First-principles data

Crystal & Symmetry & Case & Theory & Remark & Result & lab value \\
\hline
diamond-cubic germanium & - & - & DFT-PBE & - & mean atomic volume 23.9 Å³ per atom & volume 22.64 Å³/atom (298 K, diffraction) \\
TiMoAl6 & C2/m & tin-for-aluminum substitution (next to 8 Al, 3 Mo and 1 Ti), on 1 of 18 sublattice sites & MS2 & doubtful: it includes the strain energy of another functional's geometry & energy of substitution 0.93 eV & - \\
iridium oxide & P42/mnm & aluminum-for-iridium substitution, on 1 of 8 sublattice sites & DFT-PBE & - & electronic DOS in a window of about ±0.4 eV centered on the Fermi energy 0.465 states/eV per atom & - \\
TaWS4 & P-6m2 & iodine-for-sulfur substitution (next to 3 Ta), on 1 of 16 sublattice sites & PET-OMat-S (machine-learned potential) & doubtful: it includes the strain energy of another functional's geometry & energy of substitution 0.71 eV & - \\
lanthanum orthoantimonate & Pbcn & (001) surface, 7.7 Å thick film & PBE0@PBE & - & conduction band minimum below the vacuum level 3.32 eV & - \\
Nb2MoN3 & P-6m2 & sulfur-for-nitrogen substitution (next to 3 Mo and 3 Nb), on 1 of 12 sublattice sites & WC & doubtful: it includes the strain energy of another functional's geometry & energy of substitution 1.96 eV & - \\
TiNb2CN2 & I4mm & - & MACE-MPA-0 (machine-learned potential) & - & heat of formation -1.10 eV per atom & - \\
stannite copper cobalt tin sulfide & - & iron-for-cobalt substitution, on 1 of 4 sublattice sites & SevenNet-l3i5 (machine-learned potential) & - & energy of substitution -0.30 eV & - \\
Rb4GaVF12 & P-3m1 & neutral rubidium interstitial, relative to the pure elements, supercell of 36 atoms & DFT-PBEsol & - & E_f -2.42 eV & - \\
Cd3Se2Te & P3m1 & (11-20) surface, 8.8 Å thick film & PET-OMat-S (machine-learned potential) & - & γ_surf 0.21 J/m2 & - \\
β-tin nitride & - & (0001) surface, 8.7 Å thick film & DFT-r2SCAN & - & conduction band minimum below the vacuum level 5.73 eV & - \\
TaFeP & Pnma & (001) surface, 6.9 Å thick film & DFT-PBEsol & doubtful & calculated E_g 0.00 eV & - \\
Ru & Fm-3m & (001) surface, 16.9 Å film & DFT-PBEsol & - & average nearest-neighbor distance 2.614 Å; separation of the film's two opposite outermost atomic planes 14.91 Å; minimum atomic pair distance r_min 2.578 Å & - \\
CaMg2 & P63/mmc & - & DFT-PBEsol & doubtful & electronic DOS in a window of about ±0.4 eV centered on the Fermi energy 0.729 states/eV per atom & - \\
B20 manganese monogermanide & - & (001) surface, 4.7 Å thick film & DFT-PBEsol & - & average nearest-neighbor distance 2.377 Å; separation of the film's two opposite outermost atomic planes 3.046 Å; minimum atomic pair distance r_min 2.329 Å & - \\
Ni & R-3m & neutral N interstitial, under +1.6% of biaxial strain in the (111) plane, 27-atom cell & DFT-PBE & - & electronic DOS in a window of about ±0.4 eV centered on the Fermi energy 1.516 states/eV per atom; spin polarization near the Fermi level -62.25 %; net spin magnetization integrated over the cell 14.6 μ_B; maximum atom-resolved spin moment 0.697 μ_B & - \\